DFT results

formula, symmetry, functional, remark, magnetization M [μB/atom], experiment
AgFe5O8, F-43m, r2SCAN+U, the magnetic order is undecided, 1.07, -
Cs2PbNiCl6, Fm-3m, r2SCAN+rVV10, -, 0.00, -
CaIn2As2, P63/mmc, DFT-PBE, -, 0.00, -
V5O8, P-1, r2SCAN+U, -, 0.69, -
Ga2SeS2, Cc, HSEsol, -, 0.00, -
Hg3Te2I2, I213, r2SCAN+D3, -, 0.00, -
SnWO4, C2, DFT-r2SCAN, -, 0.00, -
Li2B2O3F2, P21, DFT-r2SCAN, -, 0.00, -
K6TlP3, P1, r2SCAN+rVV10, -, 0.00, -
SiAsH, P3m1, DFT-r2SCAN, -, 0.00, -
BC2N, P3m1, DFT-r2SCAN, -, 0.00, -
GdMgPt, P-62m, DFT-r2SCAN, -, 2.52, saturation moment per atom = 2.407 μB (saturation magnetization)
CsRbTeO3, P-3m1, r2SCAN+rVV10, -, 0.00, -
K2Fe2Cr3O9, P-3m1, r2SCAN+U, -, 0.00, -
Mn2CrOsO6, R3, r2SCAN+U, -, 0.40, -
MnPd3H, Pm-3m, DFT-r2SCAN, -, 0.91, -
Ca2RuO3I, Cmcm, r2SCAN+rVV10, -, 0.00, -
LiMnPdAs, Cmme, DFT-r2SCAN, -, 0.00, -
CaNi2Sn2, P4/nmm, DFT-r2SCAN, -, 0.00, -
TlAgO2, R-3m, DFT-r2SCAN, -, 0.00, -
ilmenite CdSnO3, R-3, r2SCAN+U, -, 0.00, -
HfRhIn, F-43m, DFT-r2SCAN, -, 0.24, -
Cr3SiN, Cmcm, DFT-r2SCAN, -, 0.00, -
FePO4, C2, r2SCAN+U, -, 0.00, -